Q: What does HISS give for LaScGa2 in P4/mmm (+1% uniaxial strain along [001]) (remark: without LO-TO splitting)?
A: The top optical phonon is 207 cm-1.

Q: What does PET-OMAD-S (machine-learned potential) give for tetragonal SnCuAg in I4mm (remark: without LO-TO splitting)?
A: The top optical phonon is 177 cm-1.

Task: estimate the rVV10 result for tetragonal Ni₅SbTe₂ in I4/mmm (remark: without LO-TO splitting).
Answer: top optical phonon 243 cm-1

Q: What does PET-OMat-S+D3(BJ) (machine-learned potential) give for rhombohedral MgCaAsI in R-3m (at the lattice parameters of CaMgSbI) (remark: without LO-TO splitting)?
A: The top optical phonon is 286 cm-1.

Q: What does PBEsol give for monoclinic NbBiPb₂O₆ in C2/m (remark: without LO-TO splitting)?
A: The top optical phonon is 719 cm-1.

Q: What does PET-OMat-S (machine-learned potential) give for tetragonal AlZn₂MgCa in I-4m2 (remark: without LO-TO splitting)?
A: The top optical phonon is 266 cm-1.

Q: What does r2SCAN+D3(BJ) give for rhombohedral Sc₂S₂Se in R-3m (remark: without LO-TO splitting)?
A: The top optical phonon is 357 cm-1.

Q: What does r²SCAN give for Zn6Se2Te3S in C2 (remark: without LO-TO splitting)?
A: The top optical phonon is 211 cm-1.

Task: estimate the PBEsol result for hexagonal RuYSi in P-6m2 (remark: without LO-TO splitting).
Answer: top optical phonon 378 cm-1

Q: What does r²SCAN give for rhombohedral ZnGaInO₄ in R3m (uniaxial strain ε = -3% along [11-20]) (remark: without LO-TO splitting)?
A: The top optical phonon is 649 cm-1.

Task: estimate the r²SCAN result for rhombohedral GaIn₃PAs₃ in R3m (remark: without LO-TO splitting).
Answer: top optical phonon 322 cm-1

Task: estimate the HSE06 result for hexagonal Sr₃Na₃AsSb₂ in P-62m (remark: without LO-TO splitting).
Answer: top optical phonon 202 cm-1

Task: estimate the r²SCAN result for cubic Mg₂SiO₄ in Fd-3m ((110) plane strained biaxially by +1%) (remark: without LO-TO splitting).
Answer: top optical phonon 821 cm-1
When unstrained Mg2SiO4 (Fd-3m) is measured, the highest zone-centre phonon is 834 cm⁻¹ (Raman).

Q: What does r²SCAN give for rhombohedral B₅Bi₂As₂Sb in R3m ((0001) plane strained biaxially by -1%) (remark: without LO-TO splitting)?
A: The top optical phonon is 674 cm-1.

Task: estimate the HSE06 result for cubic CrMoV₂ in Fm-3m (uniaxial strain ε = +1.5% along [110]) (remark: without LO-TO splitting).
Answer: top optical phonon 328 cm-1

Task: estimate the HSE06 result for monoclinic Pb₆S₃SeTe₂ in C2/m (sheared by +5.4% between the [010] and [100] axes) (remark: without LO-TO splitting).
Answer: top optical phonon 200 cm-1

Task: estimate the PBEsol result for tetragonal ZnMgZr₂Sc₈ in I4/mmm (remark: without LO-TO splitting).
Answer: top optical phonon 287 cm-1

Q: What does r²SCAN give for rhombohedral WV₆O₁₂ in R-3 (at the lattice parameters of In₆WO₁₂) (remark: without LO-TO splitting)?
A: The top optical phonon is 686 cm-1.

Q: What does rVV10 give for orthorhombic Tl₂O₂ClI in Pmm2 ((001) plane strained biaxially by +2.4%) (remark: without LO-TO splitting)?
A: The top optical phonon is 469 cm-1.

Q: What does PBEsol give for La2Cu3Ge in Pmm2 (remark: without LO-TO splitting)?
A: The top optical phonon is 241 cm-1.

Q: What does SevenNet-l3i5 (machine-learned potential) give for L12 Pd₃Ti in Pm-3m ((001) plane strained biaxially by -2%) (remark: without LO-TO splitting)?
A: The top optical phonon is 224 cm-1.

Task: estimate the HSE06 result for half-Heusler TiPtGe in F-43m (+2% uniaxial strain along [001]) (remark: without LO-TO splitting).
Answer: top optical phonon 252 cm-1

Task: estimate the r²SCAN result for Co4CuAgAl2 in Cmmm (+4.5% biaxial strain in the (001) plane) (remark: without LO-TO splitting).
Answer: top optical phonon 327 cm-1

Task: estimate the EAM (force field) result for tetragonal AlAuPt₂ in P4/mmm (remark: without LO-TO splitting).
Answer: top optical phonon 259 cm-1